formula & space group & system & lab value & functional & remark & volume [Å³/atom] \\
\hline
alpha-O & C2/m & at 1.5 GPa & - & rVV10 & - & 15 \\
ZrCo2Ge3 & I4/mmm & -3% biaxial strain in the (001) plane & - & PET-OMat-S (machine-learned potential) & - & 15 \\
trigonal SnSi₅ & #164 & - & - & LAK & - & 23 \\
rhombohedral YbOCl & #166 & uniaxially strained by -3% along [112̄0] & - & rev-vdW-DF2 & - & 18 \\
Sr2HgPAs & Cmc21 & - & - & SevenNet-0 (machine-learned potential) & doubtful: it relaxed to a cell whose proportions differ from the given one's by over 8% & 29 \\
Pb3HgTe4 & P4/mmm & at 2 GPa & - & vdW-DF-cx & - & 31 \\
triclinic MnCoPd₂Ni₈ & #2 & - & - & PBEsol & - & 11 \\
monoclinic RuInSe₄ & #14 & - & - & r2SCAN & - & 22 \\
tetragonal Li₂YbLuF₈ & #82 & - & - & PBEsol & - & 11 \\
tetragonal Ti₄VGe₃ & #140 & uniaxially strained by +1.2% along [110] & - & r2SCAN & - & 15 \\
Bi2YS4Cl & C2/m & at 1.5 GPa & - & r2SCAN & - & 24 \\
tetragonal BaAg₂GeSi & #107 & - & - & PET-OMat-S (machine-learned potential) & - & 23 \\
demicheleite-(Br) (BiSBr) & #62 & (010) in-plane biaxial strain of +2.4% & unstrained BiSBr (Pnma): volume 26.00 Å³/atom (diffraction) & rev-vdW-DF2 & - & 28 \\
orthorhombic NiPt & #38 & - & - & EAM (force field) & - & 13 \\
orthorhombic Hf₃Ta₃Si₄ & #38 & uniaxially strained by -2% along [100] & - & r2SCAN & - & 17 \\
orthorhombic MnVRh₁₀ & #44 & - & - & PBEsol & not the ground state & 13 \\
monoclinic Cr₄Mo₃ & #12 & (001) in-plane biaxial strain of +2.25% & - & PBEsol & - & 13 \\
CrRh2S4 & Fd-3m & - & - & r2SCAN & - & 18 \\
orthorhombic ordered NbMo₀.₅W₀.₅PtAl₅ & #42 & - & - & r2SCAN & - & 15 \\
C20H16Br2 & P-1 & at 1.5 GPa & C20H16Br2 (P-1) at ambient pressure: volume 10.60 Å³/atom (133 K, diffraction) & HSE06+D3 & - & 10 \\
HfTa2S2Se4 & P3m1 & +1.5% biaxial strain in the (0001) plane & - & rev-vdW-DF2 & - & 23 \\
SbH3 & Ama2 & - & - & LDA & - & 15 \\
Fe5Co2Ni & I4/mmm & - & - & r2SCAN & - & 11 \\
Ti6Ge2Pt & P-62m & - & - & HISS+SOC & - & 16 \\
monoclinic AlTi & #12 & - & - & SevenNet-0 (machine-learned potential) & - & 18 \\
C27H22N2O & P-1 & - & volume 9.21 Å³/atom (110 K, diffraction) & PET-MAD-S 1.6+D3(BJ) (machine-learned potential) & - & 9 \\
orthorhombic CaLaIrPt & #38 & - & - & PBEsol & - & 23 \\
cubic SiC₂N₄ & #224 & (111) in-plane biaxial strain of +1.2% & - & r2SCAN & - & 21 \\
monoclinic ordered LiCNSe₀.₅S₀.₅ & #6 & - & - & PBEsol & - & 22 \\
monoclinic ordered AgAlSe₀.₅S₁.₅ & #5 & - & - & HSEsol & - & 21 \\
tetragonal Ta₄CrC₄ & #87 & - & - & PBEsol & - & 11 \\
trigonal CaBeAsH & #156 & - & - & HSE06 & - & 15 \\